With HSE, we obtain for the (010) face of monoclinic Bi3InS6 [No. 11] (6.0 Å slab) an ionization energy of 6.20 eV.

With r2SCAN+D3(BJ)-ATM, we obtain for a neutral Hf-on-Ti antisite in a sheet of Hf2TiSe6 (36-atom cell) an ionization energy of 5.70 eV.

Calculations on a (110) slab of BaPdTe (~11 Å thick, indexed on the ordered crystal's axes) with HSE yield an ionization energy of 3.72 eV.

With GGA-PBEsol, we obtain for the (100) face of orthorhombic BeZnSe2 [No. 31] (9.5 Å slab) an ionization energy of 5.83 eV.

With rVV10, we obtain for an isolated sheet of monoclinic LiCrBr4 [No. 10] (number of layers: 1) an ionization energy of 6.30 eV.

Calculations on the (110) face of tetragonal AgGaS2 (16.0 Å slab) with GGA-PBEsol yield an ionization energy of 5.89 eV.

With LDA, we obtain for the (100) surface of RbBaBr3 [Pmmn] (4.9 Å film) an ionization energy of 6.64 eV.

With r2SCAN-L, we obtain for the (100) surface of MgZn2SSe2 [I-4m2] (7.9 Å film) an ionization energy of 6.05 eV.

Calculations on an isolated sheet of monoclinic Sb2OSSe [No. 12] (layer count 2) with HSE06+D3 yield an ionization energy of 5.57 eV.

With HSE, we obtain for a sheet of PtSe2 [R-3m] (5 layers) an ionization energy of 5.24 eV.

With r2SCAN+rVV10, we obtain for the (100) surface of La2GeS5 [Pbam] (7.7 Å film) an ionization energy of 6.35 eV.

With HSE03, we obtain for the (100) face of orthorhombic InGa2As2Sb [No. 44] (8.4 Å slab) an ionization energy of 5.00 eV.

With r²SCAN, we obtain for the (100) face of tetragonal CdZn4S4Se [No. 119] (3.9 Å slab) an ionization energy of 6.09 eV.

With r²SCAN, we obtain for the (010) face of monoclinic AgHg2InS4 [No. 8] (8.2 Å slab) an ionization energy of 5.80 eV.

With MGGAC, we obtain for the (010) face of monoclinic ordered In0.5Ga0.5S [No. 15] (11.9 Å slab) an ionization energy of 5.74 eV.

Calculations on the (11-20) face of trigonal K2CuIrH6 [No. 164] (8.4 Å slab) with vdW-DF3-opt1 yield an ionization energy of 3.65 eV.

Calculations on the (11-20) face of rhombohedral Ga3AlN2P2 [No. 160] (5.3 Å slab) with LDA yield an ionization energy of 5.37 eV.

With SCAN+rVV10, we obtain for the (110) face of monoclinic Ba4SbBr5 [No. 12] (19.0 Å slab) an ionization energy of 4.04 eV.

With LDA, we obtain for the (110) face of cubic K2NiF6 [No. 225] (11.4 Å slab) an ionization energy of 7.95 eV.

Calculations on the (100) face of orthorhombic SrAu2SnS4 [No. 23] (6.5 Å slab) with HSE yield an ionization energy of 6.57 eV.

Calculations on the (100) face of monoclinic ZrS2 [No. 11] (4.8 Å slab) with HISS yield an ionization energy of 6.91 eV. When ZrS2 (P-3m1) is measured, the ionisation energy is 6.9 eV (single crystal, (001) face, photoemission threshold).

Calculations on the (001) surface of MgTiO3 [P-1] (10.1 Å film) with sX-LDA yield an ionization energy of 8.45 eV.

Calculations on the (11-20) face of trigonal Cd3STe2 [No. 156] (4.4 Å slab) with WC yield an ionization energy of 5.56 eV.

With HSEsol, we obtain for a sheet of CuB2C8N8 [C2/m] (2 layers) an ionization energy of 10.79 eV.

With r2SCAN+SOC, we obtain for the (110) surface of BeTlCl3 [C2/m] (13.5 Å film) an ionization energy of 7.25 eV.

Calculations on Ga substituting for In (site 1 of 4) in a sheet of In4Se3S (12.5% Ga) with r²SCAN yield an ionization energy of 6.28 eV.

Calculations on the (010) face of orthorhombic CaSn2Te3 [No. 71] (9.4 Å slab) with GGA-PBEsol yield an ionization energy of 4.11 eV.

Calculations on the (100) face of monoclinic AlB5N6 [No. 5] (7.9 Å slab) with r²SCAN yield an ionization energy of 7.04 eV.

With HSEsol, we obtain for the (001) face of orthorhombic Ni4ZnO5 [No. 71] (14.6 Å slab) (remark: not the ground state; doubtful: this k-mesh is coarse for a metal) an ionization energy of 5.21 eV.

Calculations on the (11-20) face of rhombohedral Sn2Ge3Se2Te3 [No. 160] (8.3 Å slab) with HSE yield an ionization energy of 5.00 eV.

With GGA-PBEsol, we obtain for a neutral Br vacancy (next to 1 Ca and 2 Pb) in a sheet of Ca2PbBr6 (27 atoms/cell) (remark: doubtful) an ionization energy of 4.76 eV.

With revTPSS, we obtain for the (010) surface of YNbIr2Sb2 [Pmn21] (9.0 Å film) an ionization energy of 3.38 eV.